Simulation summary

cubic Mn2CoIn (F-43m), -1.5% biaxial strain in the (111) plane by optPBE-vdW (remark: not the ground state) -> magnetization M 1.95 μB/atom; vs lab value: unstrained Mn2CoIn (F-43m): saturation moment per atom 0.475 μB (polycrystal, 5 K, SQUID)
rhombohedral SnHfO3 (R3m) by WC -> conduction-band effective mass 0.38 m0
tetragonal BaSiN2 (I-42d) by WC -> volume 14.4 Å³/atom; vs lab value: BaSiN2 (Cmce): volume 15.09 Å³/atom (150 K, diffraction)
tetragonal BaZnIn3 (I-4m2) by r2SCAN -> c-axis resistivity–mean free path product 25.56 10⁻¹⁶ Ω m²